Computed values

We ran B3PW91 on rock-salt BaSe (space group Fm-3m) and found that its theoretical smallest direct gap is 3.502 eV. Experimentally, it has a smallest direct gap of 3.66 eV (NaCl structure, 2 K, at X).
When zinc-blende GaP (at 0.5 GPa) is calculated with r2SCAN, the volume is 20.4 Å³ per atom. Measurements on GaP (F-43m) at ambient pressure find a volume of 20.24 Å³/atom (diffraction).
When B$_{2}$AsSb (space group No. 160) (-0.75% uniaxial strain along [0001]) is calculated with RPBE, the theoretical band gap is 0.78 eV.
When ordered AlAs$_{0.25}$Sb$_{0.75}$ (space group No. 115) is calculated with PET-MAD-S 1.6 (machine-learned potential), the elastic constant C44 is 41.10 GPa, the Poisson's ratio (Hill average) is 0.260, the Vickers hardness (empirical estimate) is 4.682 GPa, the longitudinal speed of sound in a polycrystal is 4.835 km/s, the transverse speed of sound in a polycrystal is 2.753 km/s and the elastic Debye temperature is 300.7 K.
When LiZn$_{3}$ (space group No. 194) is calculated with PET-OMAD-S (machine-learned potential), the volume is 13.5 Å³ per atom.
We ran SevenNet-0 (machine-learned potential) on ordered Sc$_{0.5}$Al$_{0.5}$N (space group No. 129) and found that its volume is 10.1 Å³ per atom.
We ran PBE on hcp Li (space group P63/mmc) (+1.5% uniaxial strain along [0001]) and found that its volume is 20.4 Å³ per atom. In experiments on unstrained Li (P63/mmc), the volume is 21.34 Å³/atom (78 K, diffraction).
When cubic Na$_{2}$S is calculated with PBEsol (remark: doubtful), the hole mass (harmonic mean over directions) is 0.943 m_e.
When BAlN$_{2}$ (space group No. 26) is calculated with LDA, the theoretical band gap is 3.98 eV.
When TiV$_{2}$CN$_{2}$ (space group No. 187) (on the lattice of TiW2CN2) is calculated with PBEsol, the mean distance to the nearest neighbour is 2.156 Å and the mean distance from the V site to its 6 nearest neighbours is 2.151 Å.
When rock-salt ScSb is calculated with MACE-MPA-0 (machine-learned potential), the volume is 25.6 Å³ per atom. In experiments on ScSb (Fm-3m), the volume is 24.87 Å³/atom (diffraction).
We ran AM05 on zinc-blende AlAs (+3% uniaxial strain along [110], other dimensions held) and found that its theoretical band gap is 1.29 eV. Experimentally, unstrained AlAs (F-43m) has a band gap of 2.2 eV (298 K).
When Ti2InB (space group P63/mmc) is calculated with MACE-MPA-0 (machine-learned potential), the bulk modulus is 126 GPa.
We ran LDA on AuCd-type MoPt (+2.25% biaxial strain in the (010) plane) and found that its theoretical band gap is 0.00 eV.
We ran r2SCAN on TaWAl6 (space group Cmmm) and found that its energy of formation is -0.25 eV per atom.
We ran PBE on Ca$_{3}$MgS$_{4}$ (space group No. 221) and found that its volume is 22.2 Å³ per atom.
When NaTl-type LiCd (space group No. 227) is calculated with PBEsol (remark: doubtful), the resistivity at 300 K is 7.8 μΩ cm.
When NiSn2 (space group P-3m1) is calculated with PBEsol (remark: without LO-TO splitting), the top optical phonon is 205 cm⁻¹.
We ran PBE on RuO$_{2}$ (space group No. 136) and found that its energy of formation is -1.05 eV per atom. When it is measured, the formation enthalpy is -305 kJ/mol.
When delta-AuSn (at 4 GPa) is calculated with PBEsol, the theoretical band gap is 0.00 eV. In the lab, AuSn (B8_1, P63/mmc) at ambient pressure shows a band gap of 0 eV (a metal, no gap).
We ran LDA on Os (space group P63/mmc) (+2.25% shear strain between [0001] and [1-100]) and found that its density of states within about 0.2 eV of the Fermi level is 0.593 states/eV per atom, its mean Fermi velocity is 8.017 10⁵ m/s, its Drude plasma energy (mean over directions) is 8.640 eV and its resistivity times mean free path, ρλ (mean over directions) is 5.422 10⁻¹⁶ Ω m².
When TiSi2C3 (space group P3m1) (+1.5% biaxial strain in the (0001) plane, other dimensions held) is calculated with HSE06, the theoretical band gap is 2.13 eV.
When antifluorite K$_{2}$Se is calculated with HSE06@PBE, the theoretical smallest direct gap is 3.160 eV.
We ran Tersoff (force field) on alpha-quartz SiO2 (space group P3121) (-0.5% biaxial strain in the (0001) plane) and found that its volume is 13.7 Å³ per atom. Experimentally, unstrained SiO2 (P3221) has a volume of 12.58 Å³/atom (298 K, diffraction).